intermetallic AgCu3 [C2/m, No. 12], +1.2% (001) biaxial strain by DFT (LDA) => volume 12.3 Å³ per atom
HgSb2SeSCl2 [Cm, No. 8], +2% (100) biaxial strain by DFT (r2SCAN) => volume 29.6 Å³ per atom
intermetallic TaRhNi4 [F-43m, No. 216], +2% (111) biaxial strain by DFT-PBEsol => volume 12.1 Å³ per atom
In3Ga5C6 [Pm] by PET-MAD-S 1.6 (machine-learned potential) => volume 14.5 Å³ per atom
C2GeSi [R3m, No. 160], at a pressure of 2 GPa by rev-vdW-DF2 => volume 11.9 Å³ per atom
intermetallic YZnIn [C2/m, No. 12] by DFT (r2SCAN) => volume 22.6 Å³ per atom
HgPb3Se2Te2 [Amm2, No. 38] by hybrid DFT (HSE06) => volume 32.2 Å³ per atom
C5H5BrNO4Re [P-1], at 3 GPa by vdW-DF3-opt1 => volume 10.5 Å³ per atom [measured: C5H5BrNO4Re (P-1) at ambient pressure: volume = 12.58 Å³/atom (293 K, diffraction)]
nickel zinc mercury germanide Ni8Zn5HgGe2 [Cmmm, No. 65], +2.4% (001) biaxial strain by SevenNet-0 (machine-learned potential) => volume 12.9 Å³ per atom
intermetallic MnRh5Ag2 [I4/mmm, No. 139] by DFT (r2SCAN) (remark: not the ground state) => volume 14.6 Å³ per atom
intermetallic V3PdCu [I4mm, No. 107], -3% (001) biaxial strain by DFT (r2SCAN) => volume 13.0 Å³ per atom
C6FCl2N3O6 [C2, No. 5], at a pressure of 1.5 GPa by r²SCAN+D3(BJ) => volume 13.1 Å³ per atom
Ge3Bi2Te6 [R3m, No. 160], at a pressure of 2 GPa by rVV10 => volume 30.7 Å³ per atom [measured: Ge3Bi2Te6 (R3m) at ambient pressure: volume = 28.37 Å³/atom (diffraction)]
Sc3Ga2N5 [I-4m2] by DFT-PBEsol => volume 13.0 Å³ per atom
GaIn5As2Sb4 [Cm, No. 8] by DFT (r2SCAN) => volume 31.8 Å³ per atom
titanium niobium germanide Ti3Nb3Ge4 [Amm2, No. 38], +2% (001) biaxial strain by SevenNet-l3i5 (machine-learned potential) => volume 17.1 Å³ per atom
intermetallic PdCu6Al7 [P2/m, No. 10] by BEEF-vdW => volume 13.7 Å³ per atom
HgPb4S3Se2 [I4/mmm, No. 139] by DFT (r2SCAN) => volume 27.3 Å³ per atom
RhAgF6 [R-3] by DFT (r2SCAN) => volume 13.2 Å³ per atom
calcium antimonide CaSb [P6_3/mmc, No. 194], +3% (0001) biaxial strain by DFT-PBEsol (remark: doubtful: the k-mesh, or the interpolation on it, may be too coarse) => volume 33.2 Å³ per atom
SnBePAs [Cc, No. 9] by hybrid DFT (HSE06) => volume 20.9 Å³ per atom
IrNi5 [Cmmm] by DFT-PBEsol => volume 11.1 Å³ per atom
Ga4BAs4Sb [R3m] by DFT (r2SCAN) => volume 22.2 Å³ per atom
intermetallic CuInSn6 [R-3, No. 148], -1.2% [1-100] uniaxial strain by DFT-PBEsol => volume 25.1 Å³ per atom
tetragonal VLaO4, +2% [100] uniaxial strain by DFT (r2SCAN) => volume 15.4 Å³ per atom [measured: unstrained VLaO4 (P21/c): volume = 13.90 Å³/atom (293 K, diffraction)]
W2S3Se [Cm, No. 8], +1.2% (100) biaxial strain by GFN1-xTB (tight binding) (remark: doubtful: it relaxed to a cell whose proportions differ from the given one's by over 8%) => volume 17.7 Å³ per atom
uranium silicide USi2 [Cmmm, No. 65] by DFT-PBEsol => volume 15.9 Å³ per atom [measured: USi2 (P6/mmm): volume = 20.08 Å³/atom (diffraction)]
tin zirconium oxide Sn2ZrO4 [P4_2/mbc, No. 135] by hybrid DFT (HSE06) => volume 17.5 Å³ per atom
alpha-tetrathiafulvalene (C6H4S4) [P2_1/c, No. 14], at a pressure of 1 GPa by PET-MAD-S 1.6+D3(BJ) (machine-learned potential) => volume 12.4 Å³ per atom [measured: C6H4S4 (P21/c) at ambient pressure: volume = 13.85 Å³/atom (98 K, diffraction)]
titanium tin tantalum telluride TiSnTaTe6 [P3m1, No. 156] by r²SCAN+D3(BJ) => volume 29.1 Å³ per atom
intermetallic FeCo3Ru4Ni6 [Pm, No. 6] by DFT (r2SCAN) => volume 11.8 Å³ per atom
Sc5AsTe4 [Immm, No. 71] by PET-MAD-S 1.6 (machine-learned potential) => volume 24.5 Å³ per atom